Compound, Space group, System, Functional, Remark, Highest zone-center phonon frequency [cm-1], experiment
CuLaPS, P4/nmm, -, MACE-MPA-0 (machine-learned potential), without LO-TO splitting, 305, -
alpha-SnO, P4/nmm, +1.6% uniaxial strain along [001], LDA, without LO-TO splitting, 472, -
tantalum arsenide, I41md, (001)-plane biaxial strain: -2.25%, LDA, without LO-TO splitting, 279, "TaAs (I41md): highest zone-centre phonon 261 cm⁻¹ (at room temperature, by polarised Raman scattering, on a single crystal)"
MoSSe, P63mc, (0001)-plane biaxial strain: +1.6%, rev-vdW-DF2, without LO-TO splitting, 421, "MoSSe (Janus 2H-type monolayer, P3m1): highest zone-centre phonon 441 cm⁻¹ (monolayer, 298 K, Raman)"
NiCoFe2, P4mm, -, MACE-MPA-0 (machine-learned potential), without LO-TO splitting, 234, -
alpha-TeO2, P41212, -3.6% uniaxial strain along [110], PBEsol, without LO-TO splitting, 733, "TeO2 (P41212): highest zone-centre phonon 786 cm⁻¹ (at 85 K, by Raman scattering, on a single crystal)"
NbTiC2, R-3m, -, PBEsol, without LO-TO splitting, 712, -
AlB2-type ZrB2, P6/mmm, -, PBE, without LO-TO splitting, 763, -